Computed values

Q: What does PBEsol give for CoP (Pnma)?
A: The net magnetic moment is 0.00 μB/atom.

Task: estimate the revTPSS result for strontium iron arsenide (SrFe2As2) (I4/mmm, tetragonal) (remark: in its own antiferromagnetic order).
Answer: net magnetic moment 0.00 μB/atom

Task: estimate the AM05 result for helvite (Be3Mn4Si3O12S) (remark: in its own antiferromagnetic order).
Answer: net magnetic moment 0.00 μB/atom

Task: estimate the PBE+D3 result for dicalcium ferrite (Ca2Fe2O5) (Pnma, orthorhombic) (remark: in its own antiferromagnetic order).
Answer: net magnetic moment 0.00 μB/atom

Task: estimate the BEEF-vdW result for YbVO4 (I41/amd).
Answer: net magnetic moment 0.17 μB/atom

Task: estimate the r2SCANh result for Heusler Ni2TiGa (Fm-3m).
Answer: net magnetic moment 0.17 μB/atom

Q: What does r2SCAN+rVV10 give for EuZnGeS4 (Fddd, orthorhombic)?
A: The net magnetic moment is 0.50 μB/atom.

Task: estimate the B3LYP result for CuCd(SeO3)2 (P21/c, monoclinic) (remark: in its own antiferromagnetic order).
Answer: net magnetic moment 0.00 μB/atom

Task: estimate the OFR2 result for H-phase Ti2AlC.
Answer: net magnetic moment 0.00 μB/atom

Q: What does revTPSS give for B27 iron monoboride?
A: The net magnetic moment is 0.59 μB/atom.
When it is measured, the saturation moment per atom is 0.56 μB (extrapolated to 0 K).

Task: estimate the AM05 result for Fe2P-type dinickel phosphide.
Answer: net magnetic moment 0.00 μB/atom

Task: estimate the PBE result for calcite-type VBO3 (R-3c).
Answer: net magnetic moment 0.40 μB/atom
In the lab, VBO3 (R-3c) shows a saturation moment per atom of 0.362 μB (single crystal, static magnetisation).

Task: estimate the revPBE result for La5Ge3 (P63/mcm, hexagonal).
Answer: net magnetic moment 0.00 μB/atom

Task: estimate the r2SCANh result for Th3Si2 (P4/mbm, tetragonal).
Answer: net magnetic moment 0.00 μB/atom

Q: What does r2SCAN0 give for Fe4O5 (Cmcm, orthorhombic)?
A: The net magnetic moment is 0.51 μB/atom.

Q: What does MS2 give for Th3P4-type La3Se4?
A: The net magnetic moment is 0.00 μB/atom.